First-principles data

Calculations on Co5IrTi2 (space group Amm2, no. 38) with rMS-RPBEl yield a density of states within about 0.2 eV of the Fermi energy of 1.010 states/eV per atom.
With LDA, we obtain for NiBaO3 (space group P63mc, no. 186) a theoretical E_gap of 0.99 eV.
Calculations on GeO (space group P63mc, no. 186) with LDA yield a lowest optical-branch frequency at the BZ center (negative for an imaginary mode) of 39.54 cm-1.
With optB88-vdW, we obtain for LiAg2Ga3O6 (space group C2/m) (remark: doubtful: it includes the strain energy of another functional's geometry) a formation energy per atom of -1.62 eV/atom.
Calculations on OsOCl2 (space group Immm, no. 71) with RPA@r2SCAN yield a formation energy per atom of -0.68 eV/atom.
With r2SCAN, we obtain for Si2Se3O (space group C2) a lattice thermal conductivity at 300 K, averaged over x, y and z of 6.362 W/(m·K) and a mean κ_lat of the monoisotopic crystal at T = 300 K of 6.591 W/(m·K).
Calculations on TaS2 (space group R-3m, no. 166) with vdW-DF2 yield a lowest optical-branch frequency at the BZ center (negative for an imaginary mode) of 175.2 cm-1.
With HSE06, we obtain for Sn2Mn3VC2 (space group P3m1, no. 156) (lattice parameters set to VMn3Ga2C2 values) a theoretical E_gap of 0.00 eV.
Calculations on Al3Ru2 (space group I4/mmm, no. 139) (-3% equibiaxial strain in (110)) with PET-MAD-S 1.6 (machine-learned potential) yield a lowest optical-branch frequency at the BZ center (negative for an imaginary mode) of 146.2 cm-1.
Calculations on HfZrTi2N4 (space group I4/mmm) with PBEsol yield a bulk elastic modulus of 281 GPa.
Calculations on Ti6AgSn2 (space group P-62m) with HSE06 yield a density of states within about 0.2 eV of the Fermi energy of 0.678 states/eV per atom.
Calculations on Au2VTi5 (space group P-4m2, no. 115) with PET-OMat-S (machine-learned potential) yield a formation energy per atom of -0.31 eV/atom.
With PBEsol, we obtain for CuNiSr2Sb2 (space group P-6m2, no. 187) (+2.4% equibiaxial strain in (0001)) a density of states within about 0.2 eV of the Fermi energy of 0.715 states/eV per atom, a strain energy of 13.49 meV atom⁻¹ and a mean in-plane normal stress in the tension-positive convention of 3.403 GPa.
Calculations on InCuS2 (space group P3m1, no. 156) with r2SCAN yield a ΔE (vs. I-42d phase) of 83.84 meV atom⁻¹.
With PET-OMat-S (machine-learned potential), we obtain for AgLiZr4 (space group P4/mmm, no. 123) a Γ-point frequency of the computational cell's topmost phonon branch of 367.9 cm-1.
Calculations on Zn2CdSe3 (space group P31m, no. 157) with HSEsol yield a theoretical E_gap of 1.84 eV.
With PBEsol, we obtain for ZnCuTi4 (space group P4/mmm, no. 123) a density of states within about 0.2 eV of the Fermi energy of 0.893 states/eV per atom, a G_VRH of 45.54 GPa, an E_VRH of 122.2 GPa, an elastic constant C11 of 192.9 GPa, an elastic constant C12 of 64.87 GPa and an elastic constant C13 of 124.4 GPa.
Calculations on Ge3Pb5 (space group R3m, no. 160) with LDA yield a cell volume per atom of 33.1 Å³/atom.
Calculations on Ti2ZrNi (space group P4/mmm) with r2SCAN yield a density of states within about 0.2 eV of the Fermi energy of 0.925 states/eV per atom and a mean magnitude of the group velocity on the Fermi surface of 2.775 10⁵ m/s.
Calculations on WO2 (space group Fm-3m, no. 225) (at 5 GPa) with mBEEF yield a cell volume per atom of 9.6 Å³/atom. Measurements on WO2 (P21/c) at ambient pressure find a volume of 11.09 Å³/atom (diffraction).
With PBEsol, we obtain for Pb2TiSe2S2 (space group Fmm2) a cell volume per atom of 29.3 Å³/atom.
With AM05, we obtain for PbSnHg2As4 (space group I-42m, no. 121) (lattice parameters set to Hg2SnGeAs4 values) a density of states within about 0.2 eV of the Fermi energy of 0.138 states/eV per atom.
With HISS+SOC, we obtain for In2ScKBr6 (space group R3, no. 146) a cell volume per atom of 36.7 Å³/atom.
With HSE06, we obtain for Cd4SSe2Te (space group P-4m2, no. 115) (at 6 GPa) (remark: without LO-TO splitting) an ω_max(Γ) of 293 cm-1.
Calculations on ZrNbAs (space group I4/mmm) (-0.8% biaxial strain in the (001) plane) with HISS yield a density of states within about 0.2 eV of the Fermi energy of 0.475 states/eV per atom and a mean in-plane normal stress in the tension-positive convention of -2.894 GPa.
With HSE06, we obtain for NaBaLaWO6 (space group F-43m) a cell volume per atom of 15.6 Å³/atom.
Calculations on Rb2K2Sr3CaAs4 (space group Fmm2) with r2SCAN yield a m_e* of 0.25 m₀.
Calculations on ordered Cd0.75Zn0.25Te (space group Amm2, no. 38) (+1.5% uniaxial deformation along [100]) with HSE06 yield a longest Te bond length in the first coordination shell of 2.853 Å and an average transverse strain of -0.468 %.
Calculations on YLaRbKTe4 (space group P2/m, no. 10) with HSE06 yield a formation energy per atom of -1.66 eV/atom.
With r2SCAN, we obtain for RuN2 (space group Pnnm) a density of states within about 0.4 eV of the Fermi energy of 0.437 states/eV per atom.
With optB88-vdW, we obtain for Al2CuMo (space group P4/mmm, no. 123) a formation energy per atom of -0.21 eV/atom.
Calculations on Al2NiCo5 (space group I4/mmm, no. 139) with MEAM (force field) yield a bulk elastic modulus of 203 GPa.